Band gap: theory against experiment

### CeIr5 (F-43m)
| source | value | notes |
|---|---|---|
| PBE | 0.00 eV | calculated |
| r2SCAN | 0.00 eV | calculated |
| experiment | 0 eV | AuBe5 type, a metal, no gap |

### brannerite-type ZnV2O6 (C2/m)
| source | value | notes |
|---|---|---|
| LDA | 2.06 eV | calculated |
| r2SCAN | 2.62 eV | calculated |
| PBEsol | 2.17 eV | calculated |
| experiment | 2.09 eV | powder, diffuse reflectance |

### rhombohedral B4C
| source | value | notes |
|---|---|---|
| PBEsol | 1.46 eV | calculated |
| PBE | 1.52 eV | calculated |
| HSE06 | 2.53 eV | calculated |
| experiment | 2.1 eV | rhombohedral, 298 K, listed as direct |
| experiment | 2.09 eV | boron carbide, exact stoichiometry not stated; later revised value |
| experiment | 2.0 eV | icosahedral |

### NiGa2S4 (P-3m1)
| source | value | notes |
|---|---|---|
| PBE | 0.64 eV | calculated |
| HSE06 | 2.09 eV | calculated |
| r2SCAN | 1.18 eV | calculated |
| experiment | 1.5 eV | optical gap, trigonal layered, single crystal, reflectance with Kramers-Kronig analysis |
| experiment | 1.6 eV | 0 K, indirect absorption edge against temperature |

### KHgAs (P63/mmc)
| source | value | notes |
|---|---|---|
| r2SCAN | 0.00 eV | calculated |
| PBE | 0.00 eV | calculated |
| LDA | 0.00 eV | calculated |
| experiment | 0.14 eV | single crystal, thermal activation fit of resistivity |

### MgCe (Pm-3m)
| source | value | notes |
|---|---|---|
| PBE | 0.00 eV | calculated |
| PBEsol | 0.00 eV | calculated |
| LDA | 0.00 eV | calculated |
| experiment | 0 eV | CsCl type, a metal, no gap |

### CeSi (Pnma)
| source | value | notes |
|---|---|---|
| r2SCAN | 0.00 eV | calculated |
| PBEsol | 0.00 eV | calculated |
| HSE06 | 0.00 eV | calculated |
| experiment | 0 eV | FeB type, a metal, no gap |

### hexagonal Ce2O3
| source | value | notes |
|---|---|---|
| PBEsol | 0.00 eV | calculated |
| r2SCAN | 0.52 eV | calculated |
| LDA | 0.00 eV | calculated |
| experiment | 2.4 eV | - |

### Rb(H2SeO3)(HSeO3) (P212121)
| source | value | notes |
|---|---|---|
| HSE06 | 5.63 eV | calculated |
| PBEsol | 4.13 eV | calculated |
| PBE0 | 6.54 eV | calculated |
| experiment | 4.84 eV | optical gap, single crystal, 293 K, optical absorption edge |

### LaRhSi (P213)
| source | value | notes |
|---|---|---|
| r2SCAN | 0.00 eV | calculated |
| HSE06 | 0.00 eV | calculated |
| PBEsol | 0.00 eV | calculated |
| experiment | 0 eV | cubic, a metal, no gap |

### CaFeOSe (Cmc21)
| source | value | notes |
|---|---|---|
| r2SCAN | 1.33 eV | calculated |
| GW (G0W0@r2SCAN) | 1.91 eV | calculated |
| HSE06 | 3.03 eV | calculated |
| experiment | 2.11 eV | polar orthorhombic layered polymorph (Cmc21), powder, diffuse reflectance UV-visible spectroscopy |

### D011 NiAl3
| source | value | notes |
|---|---|---|
| r2SCAN | 0.00 eV | calculated |
| PBE | 0.00 eV | calculated |
| PBEsol | 0.00 eV | calculated |
| experiment | 0 eV | metallic, no gap |